Computed values

Hg1 I1 In1 Te1 [P3m1] was studied in SCAN+rVV10, where its volume equals 36.4 Å³/atom.
Within PBEsol, Ag1 Bi1 Sn1 [I4mm] is found to have a volume of 24.4 Å³/atom.
magnesium molybdate (MgMoO4) [C2/c] was studied in r²SCAN+D3(BJ), where its volume equals 11.7 Å³/atom. Experiment gives MgMoO4 (C2/m) a volume of 13.23 Å³/atom (293 K, diffraction).
F1 Si1 Sr1 [C2/m] was studied in HSE06, where its volume equals 20.2 Å³/atom.
Cd2 S4 Se1 Zn3 [Imm2] was studied in r²SCAN, where its volume equals 22.4 Å³/atom.
ScNiCuSn [F-43m] was studied in mBEEF, where its volume equals 15.5 Å³/atom.
Within HSE06, Ba6 In4 O10 Se1 Te1 [I4/mmm] is found to have a volume of 19.3 Å³/atom.
Co1 Ga1 Os3 [Cm] was studied in optPBE-vdW, where its volume equals 13.8 Å³/atom.
Within r²SCAN, Ca2 Mg3 Y1 [P4/mmm] is found to have a volume of 30.0 Å³/atom.
Within PBEsol, Ag3 Au1 Mg2 Sr2 Zn2 [C2] is found to have a volume of 22.1 Å³/atom.
Hf3 S2 Se6 Ta1 [P2/m] was studied in LDA, where its volume equals 22.1 Å³/atom.
Within PBEsol, TiMnRuAl [F-43m] is found to have a volume of 13.3 Å³/atom.
Os1 V1 [Pm-3m] was studied in r²SCAN, where its volume equals 13.5 Å³/atom.
TiCoCu2 [P4/mmm] was studied in EAM (force field), where its volume equals 12.9 Å³/atom.
Bi2 Mg1 Ni2 Zr1 [I-42d] was studied in PET-OMat-S (machine-learned potential), where its volume equals 20.4 Å³/atom.
Within r²SCAN, Cd2 Mg2 S1 Se3 [Cm] is found to have a volume of 26.6 Å³/atom.
Within HSE06, Ca3 Ge2 S8 Sr1 [C2] is found to have a volume of 25.8 Å³/atom.
B2 Co1 Ni1 [C2/m] was studied in PET-OMat-S (machine-learned potential), where its volume equals 7.9 Å³/atom.
Within LDA, Cu3 Ti4 [P6/mmm] is found to have a volume of 13.6 Å³/atom.
TaMo3W2Al2 [I4mm] was studied in MACE-MPA-0 (machine-learned potential), where its volume equals 15.8 Å³/atom.
Co2Pt3Mn4 [C2/m] was studied in MACE-MPA-0 (machine-learned potential), where its volume equals 13.8 Å³/atom.
Br6 Ge2 Pb1 [C2/m] was studied in rVV10, where its volume equals 32.1 Å³/atom.
Sn1 Zr3 [Pmmn] was studied in PET-OMAD-S (machine-learned potential), where its volume equals 21.6 Å³/atom. As measured, Sn1 Zr3 (Pm-3n) has a volume of 22.31 Å³/atom (diffraction).
Au1 Si2 Y2 [P4/mbm] was studied in PBEsol, where its volume equals 19.7 Å³/atom.